Computed values

Compound, Space group, System, measured, Method, Remark, Result
SrLaCu2As2, No. 164, -, -, r²SCAN, -, mass per unit volume 6.361 g/cm³; mean NN distance 2.682 Å; length of lattice vector a 4.190 Å; c-axis lattice parameter 8.643 Å; average Cu-site bond length (3 nearest neighbors) 2.423 Å
CBrN, No. 59, -, -, PET-OMat-S+D3(BJ) (machine-learned potential), -, lowest Γ-point phonon frequency excluding acoustic modes (imaginary reported as negative) 45.27 cm^-1
BeO, P42/mnm, at 10 GPa, "BeO (bromellite, P63mc) at ambient pressure: highest zone-centre phonon 1097 cm⁻¹ (Raman)", r²SCAN, without LO-TO splitting, ω_max(Γ) 1022 cm^-1
BeZn4SSe4, R3m, -, -, MACE-MPA-0 (machine-learned potential), -, V/N 21.8 Å^3/atom
hexagonal MoP, -, sheared by +1.2% between the [11-20] and [0001] axes, "unstrained MoP (P-6m2): band gap 0 eV (a metal, no gap)", GW (G0W0@PBEsol), -, theoretical E_gap 0.00 eV
Li2NaInCl6, No. 146, -0.8% isotropic strain within the (10-10) plane, -, r²SCAN, without LO-TO splitting, ω_max(Γ) 287 cm^-1
ScAgCd2, No. 225, -0.8% isotropic strain within the (111) plane, -, r²SCAN, -, lowest Γ-point phonon frequency excluding acoustic modes (imaginary reported as negative) 103.2 cm^-1
Al5P4As, No. 119, -, -, GFN1-xTB (tight binding), -, elastic constant C44 47.23 GPa; Poisson's ratio (Voigt–Reuss–Hill average) 0.277; Vickers hardness (empirical model) 5.460 GPa; polycrystalline longitudinal sound velocity 6.745 km s⁻¹; polycrystalline shear wave velocity 3.743 km s⁻¹; Debye temperature Θ_D from the average sound velocity 446.6 K
Sc4PdNi2Cu, No. 166, -, -, GAM, -, V/N 17.5 Å^3/atom
ScAgAu, No. 107, -, -, GGA-PBEsol, -, lowest Γ-point phonon frequency excluding acoustic modes (imaginary reported as negative) 114.8 cm^-1
SrAl2Te4, No. 97, -1.5% isotropic strain within the (001) plane, -, GGA-PBEsol, -, V/N 31.3 Å^3/atom
InAl3N2As2, No. 8, fixed GaAl3N2As2 cell, -, r²SCAN, -, mean NN distance 2.096 Å
MgSnO3, No. 11, -, -, GGA-PBEsol, doubtful: it includes the strain energy of another functional's geometry, enthalpy of formation -1.78 eV atom⁻¹
TiCo3Ga4, No. 123, -, -, GGA-PBEsol, -, N(E) within ~0.2 eV of E_F 0.505 states/eV per atom; Hill-averaged shear modulus G_H 84.65 GPa; Young's modulus E in the Hill approximation 218.6 GPa; elastic constant C11 264.9 GPa; elastic constant C12 119.2 GPa; elastic constant C13 146.3 GPa
RuCoAl, Cmcm, -, -, HSE, without LO-TO splitting, ω_max(Γ) 397 cm^-1
InAlN2, P3m1, +1.6% uniaxial strain along [1-100], "Al0.5In0.5N (alloy, wurtzite, P63mc): optical gap 2.56 eV (film, sputtered on sapphire, degenerate n-type 10^20-10^21 cm-3, Burstein-Moss shifted)", DD-r2SCANH, -, theoretical minimum direct band gap 2.363 eV
Sc2VPO8, I-4m2, -, "ScV0.5P0.5O4 (alloy, I41/amd): band gap 3.46 eV (295 K, diffuse reflectance)", DD-RSH-CAM, -, theoretical E_gap 5.90 eV
ZnZrO3, No. 148, fixed ZnTiO3 cell, -, GGA-PBEsol, -, "lowest Γ-point phonon frequency excluding acoustic modes (imaginary reported as negative) 158.4 cm^-1; one-third of the trace of the high-frequency dielectric tensor 5.077; n_avg (long-wavelength limit, mean over directions) 2.253; n_e − n_o -0.127"
Na3LuBr6, No. 146, -, -, r2SCAN+SOC, -, theoretical E_gap 5.10 eV
Cs6B2SO5, Pm, -, -, r²SCAN, -, mass per unit volume 3.314 g/cm³; mean NN distance 2.099 Å; length of lattice vector a 10.58 Å; b 4.458 Å; c-axis lattice parameter 10.76 Å; conventional unit-cell parameter β 113.2 °
NbRh3Al2, No. 123, -, -, HSE, -, elastic constant C33 388.0 GPa; elastic constant C44 132.3 GPa; Poisson's ratio (Voigt–Reuss–Hill average) 0.278; polycrystalline longitudinal sound velocity 6.562 km s⁻¹; polycrystalline shear wave velocity 3.641 km s⁻¹; Debye temperature Θ_D from the average sound velocity 502.9 K
HfGeO4, Cmmm, "+3% biaxial strain in the (001) plane, other dimensions held", -, WC, -, theoretical E_gap 1.38 eV
MoW5Co2, P-4m2, -, -, EAM (force field), -, V/N 15.6 Å^3/atom
TiRe3S5Te3, No. 156, -, -, GAM, -, N(E) within ~0.4 eV of E_F 0.832 states/eV per atom
anti-NiAs-type NbN, -, under uniaxial strain of +0.75% in the [1-100] direction, -, HISS, without LO-TO splitting, ω_max(Γ) 720 cm^-1
Hf2VC2, No. 166, -, -, PET-OMat-S (machine-learned potential), -, B_0 179 GPa
D019 YMg3, -, -, -, r²SCAN, -, N(E) within ~0.2 eV of E_F 0.755 states/eV per atom; Hill-averaged shear modulus G_H 21.26 GPa; Young's modulus E in the Hill approximation 54.79 GPa; elastic constant C11 69.87 GPa; elastic constant C12 38.62 GPa; elastic constant C13 20.15 GPa
BaCuSi, No. 187, -, -, r²SCAN, -, V/N 25.1 Å^3/atom
CoPS, No. 198, -, -, PBEsol+U, -, total (electronic + ionic) dielectric constant 20.7
Mg2YSbO6, No. 148, fixed Mg2BiSbO6 cell, -, r2SCAN+D3(BJ), -, total (electronic + ionic) dielectric constant 12.2
CdP2, Pna21, -, -, r²SCAN, -, Debye temperature Θ_D from the average sound velocity 315.4 K
CaMgLuWO6, No. 8, -, -, SevenNet-0 (machine-learned potential), -, V/N 12.6 Å^3/atom